Computed values

AgCu2In (space group F-43m)
functional: DFT-PBE
density of states within about 0.2 eV of the Fermi level: 0.267 states/eV per atom
mean Fermi velocity: 12.86 10⁵ m/s

TlO4Cl (space group F-43m), (001) biaxial strain, ε = +1.5%
functional: DFT-PBE
density: 4.184 g/cm³
mean distance to the nearest neighbour: 1.764 Å
shortest distance from O to its first shell of neighbours: 1.472 Å
longest distance from O to its first shell of neighbours: 1.472 Å
strain normal to the (001) plane: -1.490 %
lab value: unstrained TlO4Cl (Pnma): density = 4.8 g/cm³ (298 K)

Mn2KRbF8 (space group C2/m)
functional: DFT-r2SCAN
computed gap between filled and empty bands at the mesh's k-points, which can be wider than the band gap (0 if under 0.1 eV): 0.66 eV

TaScO4 (space group I-4m2), under uniaxial strain of -1.5% in the [100] direction
functional: DFT-r2SCAN
hole mass (harmonic mean over directions): 1.866 m_e
energy relative to the unstrained cell: 3.126 meV/atom
uniaxial stress, positive in tension: -4.889 GPa

ZnCd2MgSe4 (space group Amm2), under uniaxial strain of -2.4% in the [100] direction
functional: HSE06@PBE
computed smallest direct gap: 1.897 eV

BaSb2O6 (space group P-31m), (0001) biaxial strain, ε = +2.4%
functional: DFT-PBE
lattice constant a: 5.520 Å
lattice constant c: 5.721 Å
density: 5.245 g/cm³
mean distance to the nearest neighbour: 2.126 Å
shortest distance from Ba to its first shell of neighbours: 2.758 Å
longest distance from Ba to its first shell of neighbours: 2.758 Å
lab value: unstrained BaSb2O6 (P-31m): a = 5.304, c = 5.76 Å (lower of two quoted experimental values)

TiZrSi2O8 (space group Pm)
functional: DFT-PBEsol
formation energy: -2.99 eV per atom

ordered MoS1.5Se0.5 (space group P3m1), under uniaxial strain of -0.5% in the [1-100] direction
functional: MACE-MPA-0+D3(BJ) (machine-learned potential)
volume: 18.3 Å³ per atom

MgCaAsBr (space group Pmm2)
functional: SevenNet-0 (machine-learned potential)
lowest optical phonon at the zone centre (negative if imaginary): 43.95 cm⁻¹

Fe3Si (space group Fm-3m)
functional: DFT (LDA)
density of states within about 0.2 eV of the Fermi level: 0.688 states/eV per atom
mean Fermi velocity: 2.922 10⁵ m/s
spin polarisation near the Fermi level: -24.66 %
largest spin moment on one atom: 2.632 μB
lab value: ordered moment = 2.3 μB (DO3, for Fe, B site, neutron diffraction)

Ti2PbSrO6 (space group P4/mmm)
functional: DFT-PBE
remark: doubtful
hole mass (harmonic mean over directions): 1.465 m_e

InSe, two-dimensional structure
functional: DFT-PBEsol
ionization potential: 6.00 eV